Relaxed structures from a DFT study of Rh on Zr's site in ZrO2 (Pca21)

They can include metastable forms and reference structures, such as a clean host or a free molecule. Learned potentials proposed many of the starting structures, and made any amorphous part.

A periodic cell (O128RhZr63, charge -5), relaxed in r2SCAN:
192
Lattice="0 10.1442 10.1948 0 10.1442 -10.1948 -10.5722 10.1442 0" pbc="T T T"
O -1.361 10.308 -8.885
O -3.93 15.029 -8.913
O -6.541 15.418 -8.923
O -9.101 20.041 -8.843
O -7.202 18.083 -8.358
O -2.089 13.159 -8.068
Zr -0.155 9.053 -7.713
Zr -5.467 14.05 -7.671
Zr -2.816 11.297 -7.648
Zr -8.119 16.426 -7.644
O -1.412 10.35 -6.356
O -4.081 15.045 -6.371
O -6.725 15.403 -6.369
O -9.339 20.036 -6.323
O -5.972 13.028 -5.856
O -0.71 7.96 -5.807
O -8.615 17.407 -5.819
O -3.351 17.421 -5.786
O -5.988 18.108 -5.814
O -3.344 12.295 -5.74
O -0.69 13.135 -5.615
O -8.498 22.379 -5.565
Zr -10.379 21.523 -5.163
Zr -2.45 8.949 -5.098
Zr -5.133 11.34 -5.099
Zr -7.786 14.033 -5.09
Zr -2.484 14.037 -5.124
Zr -10.421 16.381 -5.069
Zr -5.129 16.412 -5.098
Zr -7.781 19.11 -5.097
O -1.342 5.439 -3.905
O -9.05 15.141 -3.885
O -3.863 9.961 -3.831
O -6.498 10.298 -3.835
O -1.21 10.375 -3.835
O -3.861 15.038 -3.822
O -6.468 15.411 -3.814
O -1.235 15.421 -3.822
O -9.157 20.11 -3.808
O -3.851 20.111 -3.803
O -6.498 20.505 -3.822
O -9.157 25.18 -3.815
O -7.148 12.991 -3.36
O -4.585 12.318 -3.252
O -4.591 17.421 -3.259
O -9.869 17.452 -3.276
O -7.218 18.13 -3.264
O -1.926 18.076 -3.306
O -1.97 8.02 -3.223
O -1.991 13.072 -3.206
O -9.903 22.47 -3.217
O -7.227 23.21 -3.218
Zr -2.773 6.21 -2.553
Zr -5.439 8.956 -2.559
Zr -0.178 8.981 -2.568
Zr -8.128 11.297 -2.576
Zr -2.804 11.326 -2.573
Zr -5.458 14.026 -2.564
Zr -0.192 14.038 -2.569
Zr -8.108 16.418 -2.571
Zr -2.806 16.416 -2.57
Zr -5.441 19.146 -2.554
Zr -8.116 21.497 -2.578
Zr -0.046 3.395 -2.009
O -1.621 20.219 -1.398
O -1.438 5.102 -1.304
O -4.06 9.956 -1.28
O -1.434 10.339 -1.272
O -6.674 10.408 -1.274
O -4.082 15.028 -1.276
O -9.331 15.118 -1.293
O -6.714 15.423 -1.28
O -1.446 15.413 -1.282
O -9.381 20.109 -1.277
O -6.763 20.487 -1.279
O -9.385 25.17 -1.276
O -4.156 20.165 -1.238
O -8.717 12.603 -1.075
O -3.635 22.673 -0.837
O -3.349 7.277 -0.7
O -0.73 7.925 -0.723
O -6.007 7.983 -0.749
O -3.367 12.331 -0.724
O -0.729 13.043 -0.721
O -6.01 13.056 -0.708
O -8.667 17.433 -0.719
O -3.376 17.399 -0.736
O -6.005 18.112 -0.715
O -0.704 18.079 -0.693
O -8.673 22.484 -0.723
O -6.107 23.185 -0.725
O -8.617 27.511 -0.68
Rh -0.92 1.627 -0.48
Zr -5.15 6.282 -0.006
Zr -7.821 9.03 -0.019
Zr -2.492 8.962 -0.003
Zr -5.139 11.333 -0.023
Zr -2.5 14.041 -0.028
Zr -7.808 14.054 -0.037
Zr -10.454 16.344 -0.011
Zr -5.142 16.398 -0.018
Zr -7.801 19.104 -0.021
Zr -2.537 19.085 0.047
Zr -10.428 21.481 -0.022
Zr -5.19 21.504 -0.006
Zr -7.808 24.202 -0.018
Zr -10.417 26.563 0.006
Zr -2.43 3.833 0.117
O -0.358 3.413 0.261
O -1.345 5.465 1.301
O -3.876 9.984 1.266
O -6.504 10.329 1.258
O -1.228 10.356 1.267
O -3.88 15.028 1.269
O -9.137 15.076 1.296
O -6.51 15.417 1.282
O -1.242 15.398 1.253
O -9.176 20.102 1.252
O -3.949 20.093 1.275
O -6.554 20.481 1.278
O -9.173 25.172 1.285
O -4.585 7.282 1.823
O -4.612 12.342 1.829
O -7.309 13.012 1.781
O -1.96 13.027 1.79
O -9.881 17.418 1.827
O -4.587 17.414 1.807
O -7.24 18.106 1.827
O -1.933 18.061 1.835
O -9.877 22.48 1.798
O -4.597 22.473 1.818
O -7.231 23.174 1.801
O -9.887 27.554 1.841
O -1.99 8.034 1.871
Zr -0.186 3.843 2.495
Zr -2.83 6.272 2.546
Zr -5.47 8.976 2.536
Zr -0.188 8.958 2.53
Zr -2.814 11.344 2.547
O -9.952 12.194 2.526
Zr -5.48 14.034 2.539
Zr -0.176 14.043 2.523
Zr -2.817 16.388 2.548
Zr -5.469 19.11 2.53
Zr -8.108 21.475 2.514
Zr -8.145 11.295 2.57
Zr -8.107 16.402 2.553
O -1.416 5.29 3.825
O -4.071 9.966 3.821
O -6.71 10.32 3.816
O -1.439 10.335 3.811
O -9.347 15.001 3.826
O -4.09 15.035 3.816
O -6.718 15.408 3.827
O -1.431 15.382 3.782
O -9.353 20.098 3.782
O -4.07 20.1 3.817
O -6.716 20.476 3.815
O -9.384 25.169 3.811
O -5.994 13.034 4.346
O -0.724 13.008 4.298
O -8.625 22.492 4.292
O -0.696 7.963 4.368
O -3.347 12.355 4.359
O -8.644 17.396 4.381
O -3.358 17.409 4.366
O -5.997 18.088 4.356
Zr -10.408 21.474 5.049
Zr -2.471 8.985 5.126
Zr -5.102 11.339 5.086
Zr -7.761 14.036 5.124
Zr -2.418 14.059 5.139
Zr -10.428 16.387 5.08
Zr -5.121 16.391 5.1
Zr -7.768 19.103 5.076
O -1.167 10.34 6.348
O -9.146 20.1 6.3
O -3.881 15.014 6.378
O -6.499 15.402 6.384
O -9.769 22.515 6.736
O -4.576 12.378 6.853
O -1.836 13.074 6.888
O -9.877 17.406 6.935
O -4.568 17.416 6.902
O -7.219 18.086 6.901
Zr -0.134 9.001 7.68
Zr -2.781 11.464 7.728
Zr -5.428 14.035 7.684
Zr -8.114 16.419 7.653
O -9.187 19.963 8.808
O -4.123 15.129 8.909
O -6.741 15.422 8.926

A periodic cell (O64RhZr31, charge -5), relaxed in r2SCAN with forces of up to 0.21 eV/Å left:
96
Lattice="10.5722 0 0 5.2861 -10.1442 0 5.2861 0 -10.1948" pbc="T T T"
Zr 10.655 -3.814 -10.177
Zr 13.317 -6.372 -10.077
O 14.653 -9.995 -8.97
O 11.933 -0.235 -8.984
O 19.794 -10.008 -8.913
O 11.936 -5.33 -8.857
O 17.256 -5.282 -8.888
O 9.313 -4.863 -8.901
O 14.618 -4.904 -8.897
O 6.643 -0.272 -8.897
O 16.546 -7.985 -8.376
O 13.926 -2.254 -8.368
O 8.645 -2.208 -8.369
O 8.614 -7.221 -8.294
O 5.972 -2.9 -8.349
O 11.278 -2.922 -8.323
O 13.921 -7.206 -8.192
Zr 12.976 -8.96 -7.703
Zr 18.366 -9.003 -7.748
Zr 7.745 -3.888 -7.663
Zr 10.397 -1.189 -7.697
Zr 5.079 -1.127 -7.715
Zr 10.374 -6.285 -7.571
Zr 15.716 -6.259 -7.632
Zr 13.056 -3.926 -7.638
O 11.126 -8.137 -7.523
O 14.466 -9.973 -6.458
O 11.847 -0.225 -6.465
O 9.172 -9.94 -6.396
O 9.15 -4.879 -6.364
O 6.554 -0.276 -6.372
O 6.499 -5.259 -6.333
O 11.818 -5.293 -6.315
O 14.453 -4.868 -6.342
O 7.262 -7.967 -5.891
O 15.207 -7.23 -5.803
O 7.249 -2.912 -5.813
O 12.526 -2.904 -5.805
O 4.597 -2.194 -5.82
O 9.895 -2.19 -5.825
O 9.889 -7.121 -5.626
O 12.683 -8.053 -5.527
Zr 16.049 -8.983 -5.208
Zr 10.792 -8.9 -5.206
Zr 8.07 -6.279 -5.054
Zr 5.452 -3.889 -5.052
Zr 10.747 -3.899 -5.073
Zr 8.098 -1.178 -5.145
Zr 13.409 -1.169 -5.127
Zr 13.451 -6.257 -5.016
O 9.377 -9.966 -3.907
O 14.635 -9.943 -3.923
O 6.712 -0.194 -3.855
O 11.972 -0.179 -3.944
O 12.019 -5.266 -3.783
O 6.777 -5.231 -3.764
O 9.374 -4.877 -3.794
O 14.686 -4.898 -3.78
O 5.955 -7.976 -3.466
O 8.676 -7.304 -3.331
O 11.27 -2.901 -3.272
O 5.997 -2.849 -3.283
O 3.345 -2.197 -3.3
O 8.623 -2.215 -3.334
O 11.258 -7.978 -3.214
O 13.948 -7.227 -3.163
Zr 13.064 -8.966 -2.6
Zr 10.375 -1.152 -2.588
Zr 5.124 -1.129 -2.618
Zr 7.677 -8.967 -2.52
Zr 10.357 -6.287 -2.544
Zr 7.764 -3.866 -2.482
Zr 13.052 -3.88 -2.509
Zr 5.215 -6.393 -2.346
O 1.389 -0.523 -1.511
O 14.34 -10.088 -1.442
O 9.24 -9.909 -1.367
O 7.03 -7.353 -1.373
O 11.756 -5.302 -1.256
O 9.104 -4.922 -1.254
O 6.497 -0.191 -1.319
O 6.392 -5.018 -1.245
O 3.813 -4.835 -1.243
O 9.852 -2.243 -0.761
O 4.551 -2.145 -0.762
O 12.502 -7.997 -0.698
O 9.813 -7.283 -0.677
O 7.204 -2.815 -0.677
O 4.539 -7.166 -0.636
O 1.937 -2.957 -0.65
Zr 10.728 -8.994 -0.057
Zr 2.771 -1.073 -0.053
Rh 6.653 -8.787 -0.018
Zr 13.423 -6.293 -0.009
Zr 10.729 -3.907 -0.002
Zr 8.136 -1.119 -0.043

A periodic cell (O64RhZr31, charge -5), relaxed in r2SCAN with forces of up to 0.20 eV/Å left:
96
Lattice="10.5722 0 0 5.2861 -10.1442 0 5.2861 0 -10.1948" pbc="T T T"
Zr 15.965 -8.966 -10.192
Zr 13.364 -1.16 -10.181
Zr 18.875 -6.39 -10.07
Rh 10.608 -7.64 -9.957
O 14.579 -9.961 -8.925
O 19.758 -9.969 -8.856
O 17.26 -5.307 -8.944
O 12.023 -5.148 -8.915
O 14.627 -4.899 -8.93
O 9.284 -4.763 -8.879
O 11.896 -0.237 -8.925
O 6.722 -0.292 -8.839
O 13.883 -7.274 -8.386
O 11.277 -2.863 -8.351
O 13.94 -2.214 -8.371
O 16.494 -8.027 -8.3
O 5.963 -2.906 -8.346
O 8.627 -2.184 -8.308
O 11.296 -7.954 -8.049
O 8.438 -7.118 -7.984
Zr 12.998 -9.007 -7.669
Zr 18.318 -9.005 -7.656
Zr 15.7 -6.262 -7.705
Zr 7.722 -3.89 -7.671
Zr 13.066 -3.867 -7.654
Zr 10.374 -1.191 -7.665
Zr 5.112 -1.086 -7.723
Zr 10.354 -6.237 -7.647
O 14.427 -9.956 -6.366
O 6.494 -5.26 -6.392
O 11.792 -5.231 -6.384
O 14.46 -4.859 -6.398
O 11.804 -0.202 -6.395
O 9.171 -9.924 -6.325
O 9.141 -4.832 -6.33
O 6.492 -0.204 -6.315
O 15.178 -7.245 -5.894
O 12.542 -7.99 -5.777
O 7.232 -2.869 -5.803
O 12.525 -2.876 -5.794
O 4.583 -2.182 -5.834
O 9.899 -2.166 -5.795
O 7.242 -8.015 -5.746
O 9.935 -7.208 -5.677
Zr 13.379 -6.245 -5.181
Zr 16.015 -8.955 -5.121
Zr 8.111 -6.293 -5.124
Zr 5.468 -3.871 -5.122
Zr 10.74 -3.879 -5.08
Zr 8.102 -1.16 -5.055
Zr 13.408 -1.18 -5.083
Zr 10.79 -8.946 -5.045
O 6.764 -5.226 -3.879
O 11.995 -0.189 -3.878
O 9.397 -9.987 -3.799
O 14.702 -9.955 -3.821
O 12.02 -5.263 -3.846
O 9.378 -4.891 -3.808
O 14.65 -4.867 -3.834
O 6.774 -0.16 -3.768
O 13.915 -7.296 -3.545
O 6.022 -7.931 -3.342
O 8.654 -7.283 -3.282
O 6 -2.867 -3.291
O 3.357 -2.2 -3.256
O 8.664 -2.233 -3.32
O 11.316 -7.965 -3.165
O 11.292 -2.9 -3.238
Zr 5.096 -6.287 -2.575
Zr 7.79 -3.898 -2.566
Zr 7.734 -8.994 -2.537
Zr 10.393 -6.266 -2.537
Zr 13.051 -3.913 -2.522
Zr 5.165 -1.171 -2.515
Zr 10.425 -1.157 -2.484
Zr 13.179 -8.83 -2.393
O 14.702 -7.536 -1.352
O 6.505 -5.205 -1.36
O 1.389 -0.405 -1.385
O 9.011 -0.049 -1.376
O 9.191 -9.959 -1.273
O 11.764 -5.253 -1.33
O 3.899 -4.908 -1.255
O 9.106 -4.908 -1.273
O 6.465 -0.161 -1.244
O 7.367 -8.023 -0.832
O 9.882 -7.229 -0.69
O 7.197 -2.866 -0.744
O 9.876 -2.257 -0.696
O 4.571 -2.2 -0.705
O 1.979 -2.969 -0.65
O 12.458 -8.006 -0.525
Zr 7.973 -6.32 -0.008
Zr 5.441 -3.929 -0.013
Zr 10.738 -3.949 -0.011
Zr 2.742 -1.158 -0.017

A periodic cell (O64RhZr31, charge -4, atomic moments summing to 1 μB), relaxed in r2SCAN with forces of up to 0.24 eV/Å left:
96
Lattice="10.5722 0 0 5.2861 -10.1442 0 5.2861 0 -10.1948" pbc="T T T"
Zr 13.235 -6.37 -10.114
Rh 11.324 -8.176 -9.724
O 14.593 -9.938 -8.984
O 11.912 -0.203 -8.997
O 19.787 -9.986 -8.937
O 17.253 -5.258 -8.92
O 11.962 -5.197 -8.877
O 9.319 -4.857 -8.937
O 14.614 -4.895 -8.916
O 6.713 -0.231 -8.896
O 16.526 -7.974 -8.383
O 5.973 -2.878 -8.375
O 11.276 -2.867 -8.366
O 8.629 -2.199 -8.395
O 13.928 -2.225 -8.394
O 8.585 -7.203 -8.325
O 13.875 -7.199 -8.22
Zr 18.36 -8.989 -7.756
Zr 5.109 -1.09 -7.754
Zr 15.694 -6.249 -7.663
Zr 7.747 -3.881 -7.68
Zr 13.062 -3.888 -7.653
Zr 10.372 -1.175 -7.73
Zr 12.996 -8.963 -7.637
O 11.051 -8.23 -7.631
Zr 10.404 -6.3 -7.639
O 11.83 -0.228 -6.481
O 14.457 -9.985 -6.441
O 9.163 -9.95 -6.403
O 6.491 -5.267 -6.364
O 9.149 -4.884 -6.396
O 14.446 -4.869 -6.36
O 6.543 -0.282 -6.35
O 11.81 -5.303 -6.348
O 7.257 -7.981 -5.89
O 4.586 -2.2 -5.854
O 9.88 -2.202 -5.86
O 15.171 -7.25 -5.843
O 7.244 -2.924 -5.816
O 12.513 -2.912 -5.813
O 9.885 -7.156 -5.682
O 12.627 -8.045 -5.608
Zr 16.031 -8.992 -5.23
Zr 10.755 -8.928 -5.19
Zr 13.403 -1.193 -5.169
Zr 8.076 -6.273 -5.106
Zr 13.423 -6.254 -5.062
Zr 5.445 -3.888 -5.088
Zr 10.731 -3.901 -5.103
Zr 8.101 -1.2 -5.123
O 11.961 -0.206 -3.961
O 9.356 -9.968 -3.898
O 14.641 -9.948 -3.912
O 12.006 -5.262 -3.81
O 6.755 -5.24 -3.795
O 9.363 -4.885 -3.828
O 14.682 -4.919 -3.81
O 6.701 -0.196 -3.844
O 16.535 -7.96 -3.504
O 8.646 -7.283 -3.338
O 5.973 -2.851 -3.291
O 11.252 -2.883 -3.274
O 3.332 -2.192 -3.313
O 8.628 -2.216 -3.33
O 11.236 -7.971 -3.238
O 13.932 -7.238 -3.209
Zr 7.69 -8.996 -2.667
Zr 13.043 -8.963 -2.593
Zr 5.106 -1.15 -2.594
Zr 5.207 -6.377 -2.454
Zr 10.345 -6.275 -2.548
Zr 7.763 -3.876 -2.521
Zr 13.034 -3.88 -2.548
Zr 10.398 -1.128 -2.54
O 14.289 -10.098 -1.442
O 1.356 -0.317 -1.44
O 9.127 -9.871 -1.331
O 7.068 -7.653 -1.274
O 11.756 -5.281 -1.278
O 9.111 -4.883 -1.283
O 3.823 -4.809 -1.281
O 6.437 -0.159 -1.318
O 6.436 -5.131 -1.247
O 4.538 -2.127 -0.751
O 12.485 -7.964 -0.719
O 9.787 -7.253 -0.674
O 4.533 -7.137 -0.704
O 1.922 -2.916 -0.703
O 7.183 -2.82 -0.738
O 9.859 -2.211 -0.743
Zr 10.698 -8.96 -0.057
Zr 2.722 -1.108 -0.071
Zr 13.399 -6.251 -0.031
Zr 10.7 -3.905 -0.013
Zr 5.392 -3.835 -0.011
Zr 8.103 -1.123 -0.04

A periodic cell (O64RhZr31, charge -4, net moment 1 μB), relaxed in HSE06 with forces of up to 0.12 eV/Å left:
96
Lattice="10.5722 0 0 5.2861 -10.1442 0 5.2861 0 -10.1948" pbc="T T T"
Zr 15.971 -8.963 -10.18
Zr 16.04 -3.934 -10.183
Zr 13.372 -1.173 -10.168
Zr 18.844 -6.362 -10.119
Rh 10.557 -7.839 -9.836
O 14.607 -9.985 -8.917
O 19.773 -10.014 -8.854
O 17.298 -5.3 -8.94
O 12.032 -5.179 -8.911
O 14.661 -4.921 -8.925
O 9.329 -4.823 -8.894
O 11.92 -0.227 -8.919
O 6.758 -0.294 -8.806
O 13.877 -7.297 -8.412
O 5.994 -2.902 -8.357
O 11.296 -2.864 -8.373
O 13.961 -2.249 -8.384
O 16.522 -8.007 -8.328
O 8.658 -2.224 -8.346
O 8.549 -7.219 -8.174
O 11.268 -8.022 -7.916
Zr 18.327 -9.027 -7.656
Zr 15.709 -6.272 -7.684
Zr 7.747 -3.902 -7.664
Zr 10.378 -1.205 -7.655
Zr 5.124 -1.102 -7.702
Zr 13.019 -9.009 -7.629
Zr 10.395 -6.244 -7.62
Zr 13.072 -3.871 -7.641
O 14.43 -9.986 -6.358
O 6.489 -5.252 -6.389
O 11.793 -5.229 -6.369
O 14.451 -4.878 -6.398
O 11.798 -0.197 -6.388
O 9.166 -9.947 -6.331
O 9.134 -4.887 -6.346
O 6.501 -0.216 -6.293
O 15.169 -7.266 -5.906
O 7.245 -7.972 -5.82
O 7.242 -2.871 -5.818
O 12.524 -2.865 -5.812
O 4.583 -2.199 -5.842
O 9.889 -2.201 -5.818
O 12.569 -7.99 -5.734
O 9.914 -7.218 -5.687
Zr 13.389 -6.245 -5.157
Zr 16.038 -8.956 -5.125
Zr 10.807 -8.938 -5.051
Zr 8.116 -6.299 -5.087
Zr 5.484 -3.858 -5.122
Zr 10.748 -3.876 -5.067
Zr 13.423 -1.181 -5.076
Zr 8.108 -1.169 -5.038
O 6.772 -5.205 -3.853
O 12.038 -0.141 -3.871
O 9.426 -9.991 -3.803
O 14.735 -9.967 -3.82
O 12.043 -5.231 -3.838
O 9.395 -4.899 -3.804
O 14.676 -4.872 -3.84
O 6.804 -0.138 -3.757
O 13.937 -7.269 -3.503
O 6.037 -7.891 -3.397
O 8.664 -7.288 -3.28
O 11.311 -2.872 -3.26
O 6.014 -2.834 -3.306
O 8.677 -2.253 -3.322
O 3.369 -2.204 -3.27
O 11.329 -7.935 -3.189
Zr 5.097 -6.266 -2.609
Zr 7.714 -8.969 -2.51
Zr 10.399 -6.268 -2.533
Zr 7.775 -3.882 -2.547
Zr 13.05 -3.89 -2.518
Zr 5.164 -1.155 -2.516
Zr 10.431 -1.156 -2.467
Zr 13.176 -8.823 -2.4
O 1.375 -0.363 -1.371
O 8.982 -0.063 -1.387
O 9.152 -9.929 -1.254
O 14.752 -7.515 -1.304
O 6.457 -5.221 -1.31
O 11.758 -5.242 -1.317
O 3.889 -4.92 -1.256
O 9.098 -4.91 -1.274
O 6.441 -0.143 -1.233
O 7.209 -7.852 -0.879
O 7.191 -2.865 -0.753
O 9.848 -7.252 -0.711
O 1.967 -2.943 -0.678
O 9.876 -2.265 -0.709
O 4.565 -2.197 -0.731
O 12.448 -7.967 -0.582
Zr 8.025 -6.284 -0.005
Zr 5.439 -3.888 -0.005
Zr 2.744 -1.152 -0.004

A periodic cell (O64RhZr31, charge -5), relaxed in HSE06 with forces of up to 0.10 eV/Å left:
96
Lattice="10.5722 0 0 5.2861 -10.1442 0 5.2861 0 -10.1948" pbc="T T T"
Zr 16.003 -3.927 -10.174
Zr 10.691 -3.821 -10.164
Zr 13.396 -1.145 -10.19
Zr 13.265 -6.373 -10.027
Rh 11.448 -7.997 -9.697
O 14.604 -9.993 -8.972
O 11.931 -0.2 -8.969
O 19.787 -10.046 -8.883
O 17.285 -5.28 -8.906
O 12.021 -5.121 -8.86
O 9.363 -4.912 -8.931
O 14.656 -4.924 -8.89
O 6.746 -0.451 -8.789
O 16.55 -7.985 -8.376
O 8.691 -2.282 -8.407
O 13.961 -2.265 -8.389
O 8.612 -7.243 -8.343
O 5.973 -2.951 -8.333
O 11.314 -2.838 -8.349
O 13.945 -7.217 -8.169
Zr 12.951 -8.979 -7.687
Zr 18.378 -9.007 -7.725
O 11.052 -8.241 -7.721
Zr 7.758 -3.904 -7.656
Zr 10.375 -1.185 -7.69
Zr 5.126 -1.136 -7.703
Zr 10.444 -6.314 -7.648
Zr 15.724 -6.273 -7.632
Zr 13.091 -3.884 -7.609
O 9.169 -9.971 -6.368
O 14.458 -10.005 -6.42
O 9.157 -4.897 -6.376
O 11.835 -0.231 -6.448
O 6.515 -5.272 -6.338
O 11.813 -5.289 -6.34
O 14.468 -4.886 -6.337
O 6.529 -0.254 -6.295
O 7.269 -7.978 -5.894
O 15.203 -7.265 -5.821
O 7.251 -2.9 -5.826
O 12.523 -2.903 -5.791
O 4.585 -2.232 -5.826
O 9.888 -2.222 -5.842
O 12.6 -8.007 -5.663
O 9.895 -7.196 -5.721
Zr 16.045 -9.002 -5.202
Zr 10.783 -8.93 -5.142
Zr 8.111 -6.29 -5.094
Zr 13.45 -6.275 -5.059
Zr 5.477 -3.906 -5.06
Zr 10.751 -3.91 -5.079
Zr 8.118 -1.196 -5.092
Zr 13.427 -1.199 -5.121
O 9.401 -10 -3.865
O 14.693 -9.988 -3.883
O 12.011 -0.191 -3.92
O 12.051 -5.251 -3.803
O 6.817 -5.22 -3.792
O 9.414 -4.926 -3.814
O 14.722 -4.933 -3.786
O 6.759 -0.168 -3.799
O 5.993 -7.959 -3.505
O 8.685 -7.322 -3.352
O 13.95 -7.288 -3.292
O 11.281 -2.886 -3.264
O 6.001 -2.83 -3.302
O 8.654 -2.251 -3.325
O 3.352 -2.214 -3.288
O 11.268 -7.952 -3.24
Zr 7.688 -8.977 -2.604
Zr 5.125 -1.162 -2.561
Zr 13.064 -8.943 -2.532
Zr 10.358 -6.288 -2.513
Zr 7.771 -3.88 -2.49
Zr 13.059 -3.9 -2.525
Zr 10.413 -1.159 -2.507
Zr 5.219 -6.411 -2.406
O 1.345 -0.303 -1.403
O 8.977 -0.018 -1.432
O 9.121 -9.891 -1.31
O 7.032 -7.547 -1.308
O 11.759 -5.283 -1.264
O 9.121 -4.888 -1.275
O 6.419 -0.154 -1.284
O 6.391 -5.085 -1.247
O 3.814 -4.847 -1.243
O 4.378 -7.295 -0.862
O 4.541 -2.151 -0.757
O 12.432 -7.958 -0.719
O 9.771 -7.285 -0.682
O 1.921 -2.918 -0.698
O 7.188 -2.809 -0.736
O 9.872 -2.238 -0.721
Zr 10.692 -8.972 -0.025
Zr 13.426 -6.288 -0.012
Zr 2.722 -1.124 -0.046

A periodic cell (O64RhZr31, charge -4, net moment 1 μB), relaxed in DD-RSH-CAM with forces of up to 0.19 eV/Å left:
96
Lattice="10.5722 0 0 5.2861 -10.1442 0 5.2861 0 -10.1948" pbc="T T T"
Zr 15.964 -8.957 -10.166
Zr 13.314 -6.282 -10.188
Zr 10.717 -3.885 -10.182
Zr 16.036 -3.918 -10.166
Zr 13.366 -1.179 -10.152
Zr 8.023 -1.148 -10.188
Zr 18.848 -6.366 -10.109
Rh 10.549 -7.833 -9.833
O 14.622 -10.001 -8.907
O 17.322 -5.283 -8.938
O 12.053 -5.167 -8.908
O 14.687 -4.945 -8.922
O 9.345 -4.836 -8.877
O 11.932 -0.214 -8.914
O 19.779 -10.044 -8.834
O 6.773 -0.29 -8.786
O 16.538 -7.987 -8.351
O 13.896 -7.324 -8.44
O 6.008 -2.891 -8.376
O 11.308 -2.845 -8.396
O 13.976 -2.284 -8.412
O 8.671 -2.242 -8.374
O 8.563 -7.249 -8.197
O 11.297 -7.997 -7.934
Zr 15.712 -6.28 -7.67
Zr 7.757 -3.895 -7.651
Zr 5.129 -1.116 -7.688
Zr 13.02 -9.003 -7.618
Zr 18.326 -9.034 -7.643
Zr 10.392 -6.252 -7.61
Zr 13.071 -3.869 -7.628
Zr 10.376 -1.212 -7.644
O 6.462 -5.233 -6.388
O 11.768 -5.214 -6.362
O 14.423 -4.899 -6.389
O 11.768 -0.175 -6.386
O 9.139 -9.971 -6.315
O 14.405 -10.006 -6.349
O 9.106 -4.913 -6.337
O 6.471 -0.193 -6.279
O 15.154 -7.291 -5.93
O 4.573 -2.218 -5.863
O 7.228 -7.95 -5.841
O 7.229 -2.852 -5.838
O 12.513 -2.845 -5.834
O 9.876 -2.227 -5.843
O 12.557 -7.974 -5.746
O 9.9 -7.243 -5.714
Zr 16.033 -8.954 -5.109
Zr 8.118 -6.308 -5.072
Zr 13.386 -6.251 -5.139
Zr 5.485 -3.852 -5.112
Zr 10.748 -3.87 -5.055
Zr 13.42 -1.19 -5.056
Zr 10.806 -8.933 -5.031
Zr 8.103 -1.174 -5.027
O 6.801 -5.184 -3.851
O 12.075 -0.111 -3.872
O 9.459 -10.012 -3.79
O 14.77 -10 -3.82
O 12.076 -5.209 -3.832
O 9.427 -4.918 -3.796
O 14.71 -4.894 -3.831
O 6.833 -0.118 -3.746
O 13.961 -7.302 -3.525
O 6.05 -7.871 -3.412
O 8.683 -7.314 -3.304
O 6.03 -2.812 -3.327
O 11.324 -2.844 -3.282
O 8.69 -2.273 -3.342
O 3.381 -2.224 -3.287
O 11.346 -7.912 -3.207
Zr 5.104 -6.277 -2.591
Zr 7.72 -8.964 -2.495
Zr 10.401 -6.271 -2.517
Zr 7.779 -3.875 -2.536
Zr 13.051 -3.879 -2.502
Zr 5.167 -1.164 -2.499
Zr 13.174 -8.816 -2.389
Zr 10.432 -1.159 -2.449
O 1.359 -0.344 -1.362
O 8.954 -0.08 -1.386
O 14.732 -7.518 -1.315
O 6.43 -5.191 -1.309
O 11.726 -5.209 -1.315
O 9.07 -4.927 -1.265
O 9.134 -9.934 -1.241
O 3.866 -4.926 -1.247
O 6.417 -0.125 -1.225
O 7.196 -7.81 -0.916
O 7.173 -2.84 -0.774
O 9.84 -7.266 -0.734
O 1.954 -2.92 -0.694
O 9.862 -2.277 -0.73
O 4.55 -2.213 -0.749
O 12.431 -7.948 -0.606
